Simulation summary

We ran r²SCAN on Li on W's site at the top of the slip by 1/2[1-11] on (110) in W (space group Im-3m) and found that its Bader charge of Li at the site nearest the fault plane is 0.82 e, its shortest interatomic distance from Li at the site adjacent to the fault plane (closest site) is 2.703 Å, its Bader charge on Li in the bulk-like region far from the fault is 0.83 e, its shortest bond length of Li in the bulk-like region away from the fault is 2.75 Å and its relaxation volume far from the fault is -2.9 Å3.
We ran scalar-relativistic ωB97M-V on an isolated neutral K–Cr atom pair (lowest electronic state found, classical scattering by the repulsive part of the potential, by centre-of-mass energy) (remark: not checked against measurements) and found that its cross section for momentum transfer at an energy of 100 eV is 3.29 Å², its cross section for momentum transfer at an energy of 300 eV is 1.88 Å², its cross section for momentum transfer at an energy of 1000 eV is 0.959 Å² and its cross section for momentum transfer at an energy of 3000 eV is 0.447 Å².
We ran rev-vdW-DF2 on cubic Zn3V (space group #221) and found that its average volume per atom is 14 Å³/atom. In the lab, it shows a volume of 14.24 Å³/atom (diffraction).
We ran r²SCAN + Boltzmann transport with a constant relaxation time on cubic Bi3Sr (space group #221) (r2SCAN structure) (remark: this method missed its lab check on Hall coefficients for a constant mean free path; without dispersion, so weakly bound layers or chains may lie too far apart) and found that its ordinary Hall effect (OHE) coefficient at 295 K (weak field, negative for electrons) is 1.03 ×10⁻¹⁰ m³/C.
We ran r²SCAN on an O(i) center in zinc-blende AlP (neutral) (remark: its structure depends on the supercell's size) and found that its dNN(O–P) is 1.58 Å, its dNN(O–Al) is 1.69 Å, its interatomic distance r_O–Al (2nd nearest Al) is 2.99 Å, its interatomic distance r(O–Al) to the 3rd closest Al atom is 3.04 Å and its interatomic distance r_O–P (2nd nearest P) is 3.04 Å.
We ran HSE06 on r²SCAN geometries on an O atom (of a hydroxyl; neighbours Ga at 1.85 Å (which has 4 O), In at 2.11 Å (6 O); H at 1.003 Å; 1.0 Å from the defect) at interstitial H (charge +1; as a hydroxyl; nearest metals Ga at 2.5 Å, Ga at 2.5 Å, In at 2.6 Å, Ga at 2.9 Å and Ga at 3.3 Å) in amorphous In-Ga-Zn oxide (In:Ga:Zn = 1:2:1) (remark: such values missed their lab check; a learned potential made the glass) and found that its ¹⁷O quadrupolar coupling constant C_Q is 5.62 MHz and its EFG asymmetry parameter η is 0.68.
We ran PBE0-D3(BJ)//ωB97X-D3(BJ) on the gas-phase dissociative electron attachment e⁻ + ZrF(NMe2) → ZrF + NMe2⁻ (remark: not checked against measurements; a ground state's spin is unsure) and found that its Eth (thermochemical, 0 K) is 3.59 eV.
We ran r²SCAN on r²SCAN+rVV10 geometries on a surface Ru atom (bonded to 9 Ru, and to F of the adsorbate; level with the adsorbate-free surface's top heavy atom; one of 6 alike) beside reacted XeF2 (split into Xe (on Ru) and 2 × F (on Ru)) on bare Ru(0001) (coverage 0.99 per nm²) (remark: other products may be lower) and found that its initial-state Bader charge of Ru (no core hole) is 0.12 e and its Bader charge of Ru with the core hole (hole charge included) is -0.16 e.
When gaseous Ir(OH)2 (name: dihydroxoiridium) is calculated with B2GP-PLYP-D3(BJ)//ωB97X-D3(BJ) (remark: not checked against measurements; a ground state's spin is unsure; spin-contaminated), the vertical ionization potential is 9.03 eV.
When the gas-phase reaction WF6 + Si(NH2)4 → W(NH2)F5 + SiF(NH2)3 (second reactant: a molecular model of an amino group; surface modeled: silicon nitride) is calculated with PBE0-D3(BJ)//ωB97X-D3(BJ) (remark: not checked against measurements; part of the path wasn't followed, so the barrier may be higher), the enthalpy change from the separated reactants to the singlet activated complex at 298 K is 34.7 kJ mol⁻¹.
We ran r²SCAN on an O atom (bonded to 3 In and 1 Zn; 3.03 Å from the defect) at interstitial H (charge -1; as H on metal; nearest metals Zn at 1.7 Å, In at 1.8 Å, Ga at 2.5 Å, Zn at 3.3 Å and Zn at 3.3 Å) in amorphous InGaZnO4 cooled from the melt at 270 K/ps (remark: such values missed their lab check; a learned potential made the glass; usually not the lowest form at this charge) and found that its ¹⁷O quadrupolar coupling constant C_Q is 0.85 MHz and its EFG asymmetry parameter η is 0.85.
We ran harmonic transition-state theory on r²SCAN+rVV10//rev-vdW-DF2 on Co(CO)4(ads) → Co(CO)3(ads) + CO(ads) on Co(0001) (remark: the same calculation in rev-vdW-DF2 missed its lab check on barriers; a ligand is bound by another atom than usual; it probably has a faster way to split; further bonds break past the saddle) and found that its common logarithm of the rate constant of the back reaction in s⁻¹ per site, at 300 °C and unit coverages is 9.5.
We ran HSE06 (relaxed in HSE06) on interstitial molecular H2 in amorphous In-Ga-Zn-O with In:Ga:Zn of 1:3:6 (mean over sites beside voids, Fermi level at the conduction band minimum, against H2 gas) (remark: a learned potential made the glass; not checked against measurements) and found that its formation energy E_f of the intact H2 molecule with charge 0 is 0.14 eV.
When Ca (single atom) / free-standing pristine 1L 1H-WS2 is calculated with rev-vdW-DF2 on r²SCAN+rVV10 geometries (remark: not checked against measurements; assumes that the spin changes freely), the barrier to cross the sheet from its landing position is 7.22 eV.
We ran r²SCAN+rVV10//rev-vdW-DF2 on CH3NCH on Al-terminated γ-TiAl(110) (remark: the same calculation in rev-vdW-DF2 missed its lab check; the slab's lower magnetic state isn't used) and found that its energy of formation from CH4(g), NH3(g) and H2(g) is 2.02 eV.
We ran RPBE//rev-vdW-DF2 on Ru(tmm) adsorbed on Al-terminated RuAl(100) precovered with 1.9 tmm per nm² (1.07 nm² cell, tmm: trimethylenemethane) (remark: the same calculation in rev-vdW-DF2 missed its lab check on clean surfaces) and found that its formation energy relative to Ru(s), CH4(g) and H2(g) is 5.00 eV and its change in E_ads with respect to the pristine surface (positive = less strongly bound) is 0.20 eV.